DFT results

Q: What does r²SCAN+D3(BJ) give for TiSO5 (Pnma) (+1.5% shear strain between [100] and [001]) (remark: doubtful)?
A: The me* is 1.18 mₑ.

Q: What does DFT-PBE give for a sheet of GaSe?
A: The computed bandgap energy is 1.64 eV.

Task: estimate the LDA (VWN) result for trigonal ordered Mg0.5Zn0.5O (P3m1) (remark: doubtful: it includes the strain energy of another functional's geometry).
Answer: energy per atom referenced to the orthorhombic Cmmm polymorph (form 1) -33.87 meV atom⁻¹

Q: What does DFT (LDA) give for monoclinic Ag5CuIn2 (Pm)?
A: The average DOS within approximately ±0.2 eV of the Fermi level is 0.317 states/eV per atom.

Q: What does PBE+D3 give for hexagonal InAlO3 (P63/mmc) (under 3 GPa)?
A: The me* is 0.27 mₑ.

Q: What does rev-vdW-DF2 give for trigonal VPtS2Se2 (P-3m1)?
A: The ρ is 6.689 g/cc, the average nearest-neighbor distance is 2.463 Å, the a-axis length is 3.555 Å, the lattice parameter c is 10.62 Å and the average of the 6 shortest interatomic distances from the V site is 2.429 Å.

Q: What does DFT-PBE give for monoclinic InGaAl2Se6 (Cm)?
A: The me* is 0.24 mₑ.

Task: estimate the DFT-PBEsol result for orthorhombic Cd2ZnS2Se (Imm2) ((010) biaxial strain, ε = -2.4%).
Answer: computed bandgap energy 0.83 eV

Q: What does DFT-PBE give for cubic platinum monosilicide (Fm-3m) (remark: doubtful: it includes the strain energy of another functional's geometry)?
A: The energy difference ΔE with respect to the Pnma phase is 340.4 meV atom⁻¹.

Q: What does DFT-PBEsol give for monoclinic CdNiTe2 (Cm)?
A: The average DOS within approximately ±0.4 eV of the Fermi level is 0.814 states/eV per atom.

Q: What does DFT-PBE give for cubic ordered Mg0.75Zn0.25S (Pm-3m)?
A: The ρ is 3.156 g/cc, the average nearest-neighbor distance is 2.598 Å, the a-axis length is 5.195 Å and the average of the 6 shortest interatomic distances from the S site is 2.598 Å.

Q: What does HSE06@PBE give for CaC2-type barium dioxide ((110) biaxial strain, ε = -2%)?
A: The computed direct gap Eg,dir is 3.909 eV.

Task: estimate the PET-OMAD-S (machine-learned potential) result for MoGeSi (I4mm).
Answer: atomic volume 14.0 Å³/atom

Q: What does PBE+D3(BJ) give for rhombohedral BaCdSe2 (R-3m) (under 6 GPa)?
A: The computed direct gap Eg,dir is 1.396 eV.

Q: What does WC give for orthorhombic CoAg3 (Pmm2)?
A: The average DOS within approximately ±0.2 eV of the Fermi level is 0.975 states/eV per atom, the mean carrier speed at the Fermi energy is 2.623 10⁵ m/s, the spin polarization around the Fermi energy is -71.23 % and the largest local spin magnetic moment μ_spin is 1.693 Bohr magnetons.

Task: estimate the DFT (r2SCAN) result for La2Mn3AuSi4 (P-4m2) (remark: doubtful).
Answer: formation energy -0.65 eV/atom

Task: estimate the PET-OMAD-S (machine-learned potential) result for HT-clinoenstatite magnesium metasilicate (+1% uniaxial strain parallel to [010]).
Answer: atomic volume 10.9 Å³/atom
Experimentally, unstrained MgSiO3 (Pbca) has a volume of 10.41 Å³/atom (diffraction).

Task: estimate the DFT-PBEsol result for orthorhombic Hf2CoPt3Si4 (C222).
Answer: formation energy -0.79 eV/atom

Q: What does DFT-PBE give for rhombohedral ordered In0.5Al0.5Sb (R3m) ((0001) biaxial strain, ε = -0.75%)?
A: The mh* (harmonic average over directions) is 0.086 mₑ.

Q: What does DFT-PBE give for monoclinic V2Ta3C5 (C2/m)?
A: The formation energy is -0.55 eV/atom.

Q: What does DFT-PBE give for monoclinic Sc5InN6 (P2/m) (+2% uniaxial strain parallel to [010])?
A: The d_max from N to its first coordination shell is 2.344 Å and the mean ε_trans is -0.387 %.

Q: What does r²SCAN+rVV10 give for rhombohedral Ge2Si3C3Sn2 (R3m) (remark: doubtful: the k-mesh, or the interpolation on it, may be too coarse)?
A: The average DOS within approximately ±0.2 eV of the Fermi level is 0.072 states/eV per atom.

Task: estimate the DFT-PBE result for stishovite (SiO2) (P42/mnm) (remark: doubtful: it includes the strain energy of another functional's geometry).
Answer: formation energy -2.57 eV/atom
As measured, SiO2 (P42/mnm) has a formation enthalpy of -874.4 kJ/mol (stishovite, 298 K).

Q: What does DFT (r2SCAN) give for cubic Ba2TiRuO6 (Fm-3m)?
A: The average DOS within approximately ±0.2 eV of the Fermi level is 0.218 states/eV per atom, the spin polarization around the Fermi energy is -100 % and the largest local spin magnetic moment μ_spin is 1.442 Bohr magnetons.